According to MACE-MPA-0 (machine-learned potential), Ga<sub>2</sub>AlAs<sub>3</sub> (Cm) has a Θ<sub>D</sub> (elastic) of 309.2 K. At the GW (G0W0 from PBE) level, ordered Sn<sub>0.1</sub>Si<sub>0.4</sub>Ge<sub>0.5</sub> (I-4) (under uniaxial strain of +1% in the [001] direction) shows a calculated minimum vertical band gap of 1.474 eV. At the rev-vdW-DF2 level, Ga<sub>4</sub>As (P-43m) shows a min. optical phonon freq. at Γ (imag. as negative) of -53.42 cm⁻¹. In experiments on BaZrO3 (Pm-3m) at ambient pressure, the volume is 14.73 Å³/atom (diffraction). According to MACE-MPA-0 (machine-learned potential), cubic barium zirconium oxide (under 4 GPa pressure) has an average volume per atom of 15 Å3/atom. Experiment gives Ni (Fm-3m) a volume of 10.94 Å³/atom (diffraction). According to PBEsol, nickel (Fm-3m) (ferromagnetic) has an average volume per atom of 10 Å3/atom. At the PBE level, SnRuBa2O6 (No. 123) (uniaxial [100] strain of +1%) shows a calculated band-gap energy of 0.0 eV. At the PBEsol level, Mn5S8 (C2/m) shows an average volume per atom of 15 Å3/atom. Experiment gives unstrained GaAs (F-43m) a volume of 22.59 Å³/atom (diffraction). According to PBEsol, zinc-blende GaAs (F-43m) (+2% uniaxial strain along [111]) has an average volume per atom of 23 Å3/atom. According to PBE, W<sub>6</sub>MoN<sub>7</sub> (Cm) has a minimum first-shell distance around N of 2.150 Å and a longest N bond length in the first coordination shell of 2.247 Å. At the r2SCAN level, ZnSnO<sub>2</sub> (P4mm) (remark: doubtful) shows a harmonic mean of the directional hole effective masses of 1.023 m₀. At the PBE level, Pb<sub>6</sub>S<sub>3</sub>Se<sub>2</sub>Te (P4/mmm) shows a lattice constant a of 4.395 Å, a lattice parameter c of 18.36 Å, a calculated density of 7.611 g/cm^3 and a mean NN distance of 3.033 Å. At the LDA level, iron ditelluride (P-3m1) (remark: not the ground state) shows a net magnetic moment μ of 0.4 μ_B/atom. According to PBE, In3P2As (P3m1) has an average volume per atom of 27 Å3/atom. According to PBE, YIn<sub>2</sub>N<sub>3</sub> (Immm) (-0.8% (001) biaxial strain) has a longest N bond length in the first coordination shell of 2.405 Å and a relative change in the (001) interplanar spacing of 0.466 %. In experiments on unstrained InS (Pnnm), the band gap is 1.9 eV (single crystal, 300 K, optical measurements). At the LDA level, indium(II) sulfide (P6<sub>3</sub>/mmc) (lattice parameters set to InSe values) shows a calculated band-gap energy of 0.3 eV. In the lab, SnO2 (P42/mnm) shows a band gap of 3.6 eV (n-type). At the revPBE level, SnO2 (P42/nmc) shows a calculated minimum vertical band gap of 0.804 eV. According to CHGNet 0.3.0 (machine-learned potential), Cd4P6ICl (C2) (+0.8% biaxial strain in the (010) plane) has a strain energy of 0.269 meV per atom and an average in-plane normal stress (+ tensile, − compressive) of 0.223 GPa. Measurements on FeSi (phase not stated) find a saturation moment per atom of 0.1 μB (5 K, disordered alloy, per Fe atom, magnetisation measurements). According to LDA, iron monosilicide (P6<sub>3</sub>/mmc) has a net magnetic moment μ of 0.6 μ_B/atom. At the PET-OMAD-S+D3(BJ) (machine-learned potential) level, InAlSb2 (Cm) shows an enthalpy of formation of 0.0 eV per atom. According to LDA, Y<sub>3</sub>Pd<sub>4</sub> (R-3) (under uniaxial strain of +4.5% in the [0001] direction) has a mean density of states in a window of roughly ±0.4 eV centred on E<sub>F</sub> of 0.520 states/eV per atom, a strain energy of 12.69 meV per atom and a σ (uniaxial, tension positive) of 4.428 GPa. According to WC, elemental tin (Pm-3m) (remark: doubtful) has a mean density of states in a window of roughly ±0.4 eV centred on E<sub>F</sub> of 0.555 states/eV per atom. At the LDA level, hcp scandium shows a mean density of states in a window of roughly ±0.2 eV centred on E<sub>F</sub> of 1.821 states/eV per atom, an average band velocity magnitude at E<sub>F</sub> of 2.620 10⁵ m/s, an unscreened plasma energy averaged over polarisation directions of 4.198 eV, a basal-plane Drude plasma energy ħω_p of 3.423 eV, an unscreened plasma frequency along c of 5.424 eV and a direction-averaged resistivity scaling figure of merit (ρ<sub>0λ</sub>) of 8.254 10⁻¹⁶ Ω m². According to GFN1-xTB (tight binding), Ga<sub>2</sub>AlP<sub>3</sub> (P3m1) has an average volume per atom of 22 Å3/atom. According to PBE, ordered Hf<sub>0.6</sub>Zr<sub>0.4</sub>N (C2/m) (under uniaxial strain of -1.6% in the [001] direction) has a calculated band-gap energy of 0.0 eV. At the PBE level, ordered CrP<sub>0.5</sub>As<sub>0.5</sub> (P-6m2) shows an average volume per atom of 15 Å3/atom. Experiment gives BaS (Fm-3m) a highest zone-centre phonon of 150 cm⁻¹ (infrared reflection TO mode). According to PBEsol, rock-salt barium monosulfide (remark: without LO-TO splitting) has a top zone-centre optical mode of 151 cm⁻¹. In experiments on KMnF3 (perovskite, Pm-3m), the ordered moment is 5.1 μB (for Mn, neutron diffraction). According to rev-vdW-DF2+U, cubic perovskite potassium trifluoromanganate (ferromagnetic) has a largest local magnetic moment (spin contribution) of 4.684 μ_B. At the PET-OMat-S (machine-learned potential) level, SrBeTiPb<sub>2</sub> (P4/nmm) (-1.5% (001) biaxial strain) shows an average volume per atom of 24 Å3/atom. According to MACE-MPA-0 (machine-learned potential), In<sub>3</sub>P<sub>2</sub>Sb (I-4m2) (lattice parameters set to In<sub>3</sub>As<sub>2</sub>Sb values) has an elastic constant C<sub>44</sub> of 27.21 GPa, a Poisson's ratio (Voigt–Reuss–Hill average) of 0.270, a longitudinal wave velocity of the polycrystalline aggregate of 3.840 km s⁻¹, a v<sub>t</sub> (polycrystal) of 2.156 km s⁻¹ and a Θ<sub>D</sub> (elastic) of 225.4 K. According to PBE, a 2D form of NbTe4W has a mean density of states in a window of roughly ±0.2 eV centred on E<sub>F</sub> of 0.663 states/eV per atom. According to PBE+D3(BJ), SnMoTeO<sub>8</sub> (P3m1) (remark: without LO-TO splitting) has a top zone-centre optical mode of 984 cm⁻¹. At the PBEsol level, In<sub>2</sub>AlAs<sub>3</sub> (P3m1) shows an average volume per atom of 26 Å3/atom.